DFT results

When Ge2N2O (Cmc21) is measured, the volume is 13.68 Å³/atom (diffraction).
Q: What does DFT (PBE) give for Ge2N2O (space group Cmc21)?
A: The atomic volume is 14.3 Å³ per atom.

Q: What does PET-MAD-S 1.6 (machine-learned potential) give for TiO2-II (space group Pbcn) (+0.5% uniaxial strain along [001])?
A: The lowest optical phonon frequency at Γ (imaginary shown as negative) is 124.6 cm^-1.

Experimentally, GaP0.25As0.75 (alloy, F-43m) has a band gap of 1.72 eV (film, photoluminescence).
Q: What does hybrid DFT (HSE06) give for ordered GaP0.25As0.75 (space group P3m1)?
A: The calculated band gap is 1.31 eV.

Q: What does r²SCAN+rVV10 give for LaPd5 (space group P6/mmm)?
A: The elastic stiffness constant C33 is 229.2 GPa, the elastic stiffness constant C44 is 50.51 GPa, the Poisson's ratio (Voigt–Reuss–Hill average) is 0.349, the aggregate compressional wave velocity VP is 4.562 km/s, the transverse sound velocity vt of the polycrystalline aggregate is 2.195 km/s and the θD from elastic constants is 279.4 K.

Task: estimate the DFT (PBE) result for a two-dimensional crystal of tantalum(IV) telluride.
Answer: average DOS within approximately ±0.2 eV of the Fermi level 0.730 states/eV per atom

Q: What does DFT (r2SCAN) give for a two-dimensional crystal of MoSeTe (+2.4% biaxial strain in its plane)?
A: The E_vac − E_VBM is 5.34 eV.

Q: What does PBE0@PBE give for ordered Ga0.5Al0.5Sb (space group Cm)?
A: The calculated direct band gap is 1.537 eV.

Q: What does optB88-vdW give for ordered Mg0.5Zn0.5O (space group P-4m2) (+1.5% biaxial strain in the (001) plane, other dimensions held)?
A: The elastic strain energy is 4.460 meV/atom and the average in-plane stress (tensile positive) is 3.660 GPa.

Task: estimate the DFT (PBEsol) result for K4PbI6 (space group Pbam).
Answer: atomic volume 40.4 Å³ per atom

Task: estimate the DFT (PBEsol) result for RhCo (space group P3m1) (P3m1 order with 12% unlike pairs).
Answer: magnetic moment per atom 0.88 μB/atom

Q: What does PBE+D3(BJ) give for AgBiAsI (space group R3m)?
A: The density is 7.826 g cm⁻³, the average nearest-neighbor distance is 2.879 Å, the length of lattice vector a is 4.155 Å, the c-axis length is 22.08 Å and the ⟨d⟩ from the As site to its 6 NNs is 2.855 Å.

Task: estimate the MACE-MPA-0 (machine-learned potential) result for HfSnS4 (space group I-4).
Answer: lowest optical phonon frequency at Γ (imaginary shown as negative) 59.43 cm^-1

Task: estimate the GFN1-xTB (tight binding) result for Mo3ReS8 (space group P-6m2) (-1.2% biaxial strain in the (0001) plane) (remark: doubtful: it relaxed to a cell whose proportions differ from the given one's by over 8%).
Answer: atomic volume 17.4 Å³ per atom

Q: What does PBE+U give for TmV3CdO8 (space group Cc)?
A: The length of lattice vector a is 6.104 Å, the length of lattice vector b is 10.62 Å, the c-axis length is 10.14 Å and the ∠(a, c) of the conventional cell is 90.60 °.

Task: estimate the DFT (PBE) result for Pt3NiAl4 (space group R3) (+3% uniaxial strain along [11-20], other dimensions held).
Answer: average nearest-neighbor distance 2.554 Å, distance from platinum to the closest atom in its first coordination shell 2.536 Å and largest Pt–ligand distance in the first coordination shell 3.144 Å

Q: What does DFT (PBE) give for HfSiC2 (space group P-4m2)?
A: The heat of formation is 0.02 eV per atom.

As measured, Ru (P63/mmc) has a longitudinal speed of sound of 6530 m/s, a transverse speed of sound of 3.93 km/s (single crystal, 295 K) and a Debye temperature of 555 K (compiled low-temperature limit). As measured, Ru (hcp, P63/mmc) has a Poisson's ratio of 0.25.
Task: estimate the DFT (LDA) result for Ru (space group Fm-3m).
Answer: elastic stiffness constant C44 284.5 GPa, Poisson's ratio (Voigt–Reuss–Hill average) 0.252, aggregate compressional wave velocity VP 7.130 km/s, transverse sound velocity vt of the polycrystalline aggregate 4.106 km/s and θD from elastic constants 575.3 K

Task: estimate the DFT (LDA) result for SrCa2F6 (space group I4/mmm).
Answer: bulk elastic modulus 101 GPa

Task: estimate the PET-MAD-S 1.6 (machine-learned potential) result for Ag2Ga3Al3 (space group P-4m2) (remark: without LO-TO splitting).
Answer: top zone-centre optical mode 250 cm^-1

Q: What does GFN1-xTB (tight binding) give for ordered InP0.5As0.5 (space group P-4m2) (+2.25% biaxial strain in the (001) plane)?
A: The elastic strain energy is 5.052 meV/atom and the average in-plane stress (tensile positive) is 1.323 GPa.

Q: What does DFT (PBEsol) give for distrontium copper trioxide (space group Immm) (+0.5% biaxial strain in the (001) plane)?
A: The average DOS within approximately ±0.2 eV of the Fermi level is 0.116 states/eV per atom, the elastic strain energy is 0.322 meV/atom and the average in-plane stress (tensile positive) is 0.923 GPa.

Task: estimate the CHGNet 0.3.0 (machine-learned potential) result for Ca2GaVO6 (space group P21/c).
Answer: lowest optical phonon frequency at Γ (imaginary shown as negative) -188.9 cm^-1

Task: estimate the rev-vdW-DF2 result for CuSn3O4 (space group P4mm).
Answer: atomic volume 16.7 Å³ per atom

Q: What does hybrid DFT (HSE06) give for ordered InP0.2As0.8 (space group I-4m2) (+1.5% uniaxial strain along [110])?
A: The calculated direct band gap is 0.466 eV.